AlSrNaH$_2$F$_4$ (space group P3)
functional: HSE06
calculated direct gap E$_g$^dir: 5.13 eV
calculated energy gap including spin-orbit interaction: 5.13 eV

ZnNb$_3$ (space group P4/nmm)
functional: r²SCAN
calculated band gap: 0.0 eV

Mo$_{19}$Si$_5$B$_{16}$ (space group Pmm2)
functional: r²SCAN
density ρ: 8.13 g/cm3
energy relative to the most stable decomposition products: 29 meV/atom
E$_{coh}$: 6.22 eV atom⁻¹
electronic density of states at the Fermi level N(E$_F$): 0.32 per eV per atom

Li3VO4 (space group I-42m), neutral O vacancy
functional: r²SCAN
total magnetic moment change ΔM upon vacancy formation: 0.00 μ_B

(100) SnTi$_2$SeS$_4$ surface (space group P2$_1$/c)
functional: r2SCAN+rVV10
surface energy per unit area: 0.2 J/m^2

(001) MnRe$_7$B$_{16}$ surface (space group Pmma), treated as non-magnetic
functional: r²SCAN
surface energy per unit area: 2.8 J/m^2

CrNbO4 (space group Pbcn)
functional: r2SCANh
cell volume per atom: 10 Å3/atom

Mg5TeSe3S (space group Cm)
functional: HSE06+D3
lowest formation energy of an A$_B$ + B$_A$ antisite defect pair: 6.58 eV

ZnTlB$_5$O$_{10}$ (space group P2$_1$/c)
functional: r²SCAN
cell volume per atom: 9 Å3/atom

(10$\bar{1}$1) W$_6$KTe$_8$ surface (space group R$\bar{3}$)
functional: r²SCAN
adsorption energy of the undissociated CH$_4$ molecule with the r²SCAN meta-GGA: -0.16 eV

La$_4$Ca$_5$Ge$_{10}$ (space group Cmmm)
functional: a learned potential, on a structure that the potential relaxed and DFT didn't
mean atomic volume of the structure optimised with a machine-learned potential and not with DFT: 25.12 Å3/atom
energy of formation ΔE$_f$ from a machine-learned interatomic potential at the geometry optimized with that potential rather than DFT: -0.727 eV atom⁻¹
MLP-predicted formation energy with respect to competing phases for a structure relaxed by the MLP only, without DFT: 52 meV/atom

LiSbO$_3$ (space group C2/m)
functional: r²SCAN
r2SCAN electronic dielectric constant: 3.26

PbCaGe (space group Cmcm)
functional: r²SCAN
cell volume per atom: 27 Å3/atom

Mn4GeAs (space group P4mm), (001) surface, slab: large
functional: RPBE
remark: relaxed again to a volume 8% smaller than its try's
RPBE ΔE$_{ads}$(*C): 2.71 eV
RPBE ΔE$_{ads}$(*O): 0.66 eV
difference in energy of adsorption (C minus O) at the GGA-RPBE level: 2.05 eV

Fe2CrO4 (space group P4122)
functional: r2SCAN+U
ΔE$_f$: -1.9 eV atom⁻¹

Ge2MoN4 (space group P63/mmc)
functional: r²SCAN
density ρ: 6.15 g/cm3
E$_{coh}$: 5.00 eV atom⁻¹

YBCO (Ba2YCu3O7)
functional: r²SCAN
elastic shear modulus: 65 GPa
E: 167 GPa
lab value: shear modulus = 63.09 GPa (powder, 0 K, ultrasonic pulse-echo), Young's modulus = 182 GPa (orthorhombic, 300 K, self-flux grown, AFM force spectroscopy)

BiSnTh$_2$SrSb (space group P3m1)
functional: r2SCAN+rVV10
elastic shear modulus: 32 GPa
E: 82 GPa

Pt$_2$CsGe$_2$ (space group Fmmm)
functional: r²SCAN
cell volume per atom: 26 Å3/atom

Cu$_3$IrMg$_2$ (space group P6$_3$/mmc)
functional: r²SCAN
elastic shear modulus: 46 GPa
E: 123 GPa

In$_2$ZnAs$_2$Te (space group P3m1)
functional: HSE06
calculated direct gap E$_g$^dir: 0.77 eV
calculated energy gap including spin-orbit interaction: 0.60 eV

Hf$_2$YRbO$_6$ (space group P4/mmm)
functional: r2SCAN+rVV10
elongation of the equilibrium crystal habit: 1
flatness of the equilibrium crystal shape: 2.29
largest {hkl} Wulff area fraction: 60 %
surface energy weighted by Wulff facet area fractions: 0.69 J/m^2
formation energy of a 5 nm nanoparticle: -3.319 eV atom⁻¹
sphericity Ψ of the equilibrium particle shape: 0.81

(101) Sr$_4$As$_2$O surface (space group I4/mmm)
functional: r2SCAN+rVV10
surface energy per unit area: 0.8 J/m^2

CuBaSi (space group Pnma)
functional: r²SCAN
magnetic moment per atom: 0.0 μ_B/atom

Co$_2$YP$_2$ (space group I4/mmm)
functional: r²SCAN
remark: the magnetic order is undecided
magnetic moment per atom: 0.0 μ_B/atom

Sr$_3$Al$_2$O$_9$B$_2$ (space group P$\bar{3}$m1)
functional: r²SCAN
r2SCAN electronic dielectric constant: 3.25

(111) antiperovskite InNi$_3$N surface, treated as non-magnetic
functional: r²SCAN
E$_{vac}$ − E$_F$: 4.8 eV

GaNiMg (space group P4/nmm)
functional: PBEsol
elastic shear modulus: 17 GPa
E: 47 GPa

Ta$_7$B$_2$C$_6$ (space group P6$_3$/mmc)
functional: r²SCAN
calculated band gap: 0.0 eV

GaNiCoFe (space group F$\bar{4}$3m)
functional: r²SCAN
max. atomic moment: 3.14 μ_B
saturation magnetization: 1.34 T
magnitude of the spin polarisation P at the Fermi energy: 37 %
energy of the lowest non-ferromagnetic order relative to the ferromagnetic state: 94.8 meV per magnetic atom

Na4Zr4In3N2 (space group P3m1)
functional: r2SCAN+rVV10
B$_0$: 43 GPa

TlBiMoO5 (space group P-1)
functional: r²SCAN
elastic shear modulus: 12 GPa
E: 31 GPa